SrSc2O4 (space group C2/m); r²SCAN+D3(BJ); conduction-band effective mass 1.87 m0
W2Mo2Ge3Si5 (space group P4mm); SevenNet-l3i5 (machine-learned potential); lowest Γ-point phonon frequency excluding acoustic modes (imaginary reported as negative) 70.68 1/cm
Mg4TiSiO8 (space group F-43m); SCAN+rVV10; hole effective mass (harmonic mean over directions) 2.192 m0; formation energy referenced to the Fd-3m phases of Mg2SiO4 and Mg2TiO4 14.58 meV per atom
Pd2AgAl (space group P4/mmm); HSE03; volume 15.2 Å³/atom
GdIr2Ga2 (space group I4/mmm), +2% uniaxial strain along [001]; r2SCAN meta-GGA; density of states N(E) averaged over approximately E_F ± 0.2 eV 0.471 states/eV per atom; spin polarization near the Fermi level -10.10 %; highest spin magnetic moment among all atomic sites 7.157 Bohr magnetons; energy relative to the unstrained structure 3.329 meV per atom; longitudinal stress in uniaxial tension (+) or compression (−) 2.827 GPa
TiGaSi (space group Cmcm), -2.4% biaxial strain in the (001) plane; r²SCAN+SOC; volume 14.4 Å³/atom
zinc-blende ZnS (space group F-43m), +2% biaxial strain in the (110) plane; LDA+U; computed band gap 2.61 eV [observed: unstrained ZnS (cubic, F-43m): band gap = 3.8 eV (single crystal)]
C40 TaGe2; r²SCAN+SOC; density of states N(E) averaged over approximately E_F ± 0.2 eV 0.347 states/eV per atom
W3Ti (space group P4/mmm); r2SCAN meta-GGA; c13 210.2 GPa; c33 374.0 GPa; c44 60.14 GPa; Voigt-Reuss-Hill Poisson ratio ν_VRH 0.374; polycrystalline P-wave velocity 4.757 km s⁻¹; transverse sound velocity v_t of the polycrystalline aggregate 2.137 km s⁻¹
TaV5C3 (space group R3), on the lattice of TaNb5C3; MS0; density of states N(E) averaged over approximately E_F ± 0.2 eV 0.747 states/eV per atom
GaAlS2Se (space group Cm); HSE06 hybrid DFT; volume 23.4 Å³/atom
SrNiF6 (space group R-3m), at 12 GPa; HSE06 hybrid DFT; volume 10.8 Å³/atom [observed: SrNiF6 (R-3m) at ambient pressure: volume = 12.02 Å³/atom (diffraction)]
RbK3Cu4O4 (space group Imm2); r2SCAN meta-GGA (remark: doubtful); hole effective mass (harmonic mean over directions) 0.755 m0
AuGeTe4 (space group C2/m); rev-vdW-DF2; density of states N(E) averaged over approximately E_F ± 0.2 eV 0.581 states/eV per atom
MgCdZn2S4 (space group R3m), -1.2% uniaxial strain along [11-20]; mBJ; computed band gap 3.14 eV
HfNbPd (space group P4/nmm); DFT (PBEsol); electron-phonon resistivity at 300 K 22.6 μΩ cm
Ga3AlAs2P2 (space group Pmm2); DFT (PBEsol); enthalpy of formation -0.39 eV/atom
PbZnSe2 (space group I-42d); M06; computed band gap 2.03 eV
TaTi2C2N (space group P3m1); HSE06 hybrid DFT; density of states N(E) averaged over approximately E_F ± 0.2 eV 0.261 states/eV per atom
Y2O3 (space group Pbcn), at 10 GPa; DFT (PBEsol); volume 13.1 Å³/atom [observed: Y2O3 (Ia-3) at ambient pressure: volume = 15.07 Å³/atom (298 K, diffraction)]
Pb5S4Te (space group I-4m2); HSE06 hybrid DFT; computed band gap 1.01 eV
Al2AgCu5 (space group P4/mmm); r2SCAN meta-GGA; volume 12.9 Å³/atom
RbLiCdSeS (space group C222_1); r²SCAN+D4; hole effective mass (harmonic mean over directions) 0.780 m0
TiNBr (space group R-3m), -2% uniaxial strain along [11-20]; HSE06+D3(BJ); lowest Γ-point phonon frequency excluding acoustic modes (imaginary reported as negative) 87.27 1/cm
Mg3CdTe4 (space group P-43m); DFT (PBEsol); lowest Γ-point phonon frequency excluding acoustic modes (imaginary reported as negative) 39.31 1/cm; direction-averaged lattice contribution to the thermal conductivity at 300 K 5.593 W/mK; directionally averaged lattice thermal conductivity at 300 K without isotope scattering 5.698 W/mK
ZnSnP2 (space group P-4m2); MACE-MPA-0 (machine-learned potential); volume 23.4 Å³/atom
Zr4CN (space group Cmmm); DFT (PBEsol); density of states N(E) averaged over approximately E_F ± 0.2 eV 0.638 states/eV per atom; shear modulus (VRH average) 92.50 GPa; Hill Young's modulus E_H 236.2 GPa; Voigt-Reuss-Hill Poisson ratio ν_VRH 0.277; polycrystalline P-wave velocity 6.694 km s⁻¹; transverse sound velocity v_t of the polycrystalline aggregate 3.719 km s⁻¹
HfZr2RuN4 (space group P-6m2), on the lattice of HfZr2TiN4; HSE06 hybrid DFT; density of states N(E) averaged over approximately E_F ± 0.2 eV 0.315 states/eV per atom
Al6N4PAs (space group P3m1); PET-OMAD-S (machine-learned potential); shear modulus (VRH average) 37.83 GPa; Hill Young's modulus E_H 102.8 GPa; c11 161.8 GPa; c12 70.92 GPa; c13 109.5 GPa; c33 234.7 GPa
V3Mo2 (space group R-3m), at 3 GPa; mBEEF; density of states N(E) averaged over approximately E_F ± 0.2 eV 0.771 states/eV per atom
AgCuGa2O4 (space group P-6m2), at 4.5 GPa; r²SCAN-L; volume 11.3 Å³/atom
Rb4SnP2 (space group R-3m); HSE06 hybrid DFT; lowest Γ-point phonon frequency excluding acoustic modes (imaginary reported as negative) -237.3 1/cm